Calculations on Ta3Nb (P4/mmm) with DFT-PBEsol yield a density of 14.97 g/cm³, a mean distance to the nearest neighbour of 2.840 Å, a lattice constant a of 4.632 Å, a lattice constant c of 3.286 Å and a mean distance from the Ta site to its 8 nearest neighbours of 2.840 Å.
Calculations on Ge5S4Te (I-4m2) with DFT-r2SCAN yield a lowest optical phonon at the zone centre (negative if imaginary) of -107.4 cm⁻¹.
With DFT-PBEsol, we obtain for Al3GaIn3As7 (R3m) a volume of 25.0 Å³/atom.
Calculations on zinc blende BeO with SCAN+rVV10 yield a theoretical band gap of 7.74 eV. Experimentally, BeO (wurtzite, P63mc) has a band gap of 10.6 eV.